First-principles data

crystal & symmetry & system & experimental value & theory & remark & average volume per atom [A^3/atom] \\
\hline
InOF & P21/c & - & InOF (Fddd): volume = 12.48 Å³/atom (diffraction) & PET-OMat-S (machine-learned potential) & doubtful & 13.2 \\
monoclinic Sn$_{5}$GeSi$_{3}$C & Cm, monoclinic & at 0.5 GPa & - & r²SCAN+SOC & - & 24.7 \\
orthorhombic Mg$_{3}$ZnO$_{4}$ & Cmmm, orthorhombic & +2% biaxial strain in the (001) plane & - & rigid-ion Morse (force field) & - & 9.7 \\
SrGeP & P4/nmm & - & - & HSE06 & - & 26.2 \\
orthorhombic Ga$_{3}$AlP$_{2}$Sb$_{2}$ & Cmm2, orthorhombic & - & - & B3LYP & - & 25.5 \\
orthorhombic LaNi$_{3}$Ag$_{2}$ & Cmmm, orthorhombic & - & - & MACE-MPA-0 (machine-learned potential) & - & 17.3 \\
HfSn2SiO8 & Cmm2 & - & - & r²SCAN & - & 11.0 \\
tetragonal scheelite BVO & - & - & BiVO4 (Pbcn): volume = 13.51 Å³/atom (diffraction) & r²SCAN+D3(BJ)-ATM & - & 12.6 \\
hexagonal AuIrO$_{2}$ & P6$_{3}$/mmc, hexagonal & - & - & MACE-MPA-0 (machine-learned potential) & - & 13.5 \\
Ca3Sn2PbTe6 & C2/m & +1% biaxial strain in the (001) plane & - & HSE06 & - & 33.3 \\
monoclinic TaRh$_{2}$ & P2$_{1}$/m, monoclinic & - & - & PBEsol & - & 14.8 \\
tetragonal LiAlSiSe$_{4}$ & I$\bar{4}$, tetragonal & - & - & AM05 & - & 24.2 \\
rhombohedral Ag$_{6}$N$_{2}$O$_{6}$SeS & R3, rhombohedral & - & - & MACE-MPA-0 (machine-learned potential) & - & 15.5 \\
tetragonal MgBeSe$_{2}$ & P$\bar{4}$m2, tetragonal & - & - & PET-OMAD-S (machine-learned potential) & - & 21.2 \\
rhombohedral Ru$_{2}$Pt$_{3}$ & R$\bar{3}$m, rhombohedral & +0.8% biaxial strain in the (0001) plane & - & HSE06 & - & 14.5 \\
MgCdZn2O4 & Pmm2 & - & - & LDA & - & 12.4 \\
triclinic Ti$_{5}$Mo & P$\bar{1}$, triclinic & - & - & OFR2 & - & 16.5 \\
polar orthorhombic hafnia & Pca2$_{1}$, orthorhombic & - & HfO2 (P21/c): volume = 11.53 Å³/atom (diffraction) & PBEsol & - & 11.0 \\
hexagonal rhodium metal (Rh) & P6$_{3}$/mmc, hexagonal & - & Rh (Fm-3m): volume = 13.75 Å³/atom (diffraction) & r²SCAN & - & 13.7 \\
monoclinic Ca$_{2}$AuGa$_{3}$ & Cm, monoclinic & -1.6% uniaxial strain along [001] & - & MACE-MPA-0 (machine-learned potential) & - & 21.7 \\
orthorhombic ScPt$_{2}$In & Cmcm, orthorhombic & - & - & SevenNet-0 (machine-learned potential) & - & 17.6 \\
trigonal Fe$_{2}$Zn$_{2}$Ge & P$\bar{3}$m1, trigonal & - & - & PET-OMat-S (machine-learned potential) & - & 14.8 \\
hexagonal TiPdP & P$\bar{6}$2m, hexagonal & - & - & PET-OMat-S (machine-learned potential) & - & 14.6 \\
CsCl-type IrAl & - & - & - & PET-OMat-S (machine-learned potential) & - & 13.7 \\
monoclinic ruthenium tetroxide (RuO$_{4}$) & C2/c, monoclinic & - & - & LDA & - & 13.2 \\
TiCrC & P4/nmm & - & - & SCAN+rVV10 & - & 10.7 \\
BiSbSe3 & P2/m & - & - & r²SCAN+D3(BJ)-ATM+SOC & - & 28.2 \\
tetragonal HfZrTi$_{2}$As$_{2}$ & I4mm, tetragonal & - & - & r²SCAN & - & 17.5 \\
Mo2GaC & R3m & - & - & r²SCAN+SOC & - & 13.1 \\
orthorhombic CuPS & Pmn2$_{1}$, orthorhombic & - & - & r²SCAN-L & - & 16.3 \\
rhombohedral CsAcSeTe & R3m, rhombohedral & - & - & r²SCAN+D3(BJ)-ATM & - & 42.0 \\
monoclinic molybdenum diarsenide (MoAs$_{2}$) & C2/m, monoclinic & +1.5% uniaxial strain along [001] & unstrained MoAs2 (C2): volume = 16.77 Å³/atom (diffraction) & HSE06 & - & 16.7 \\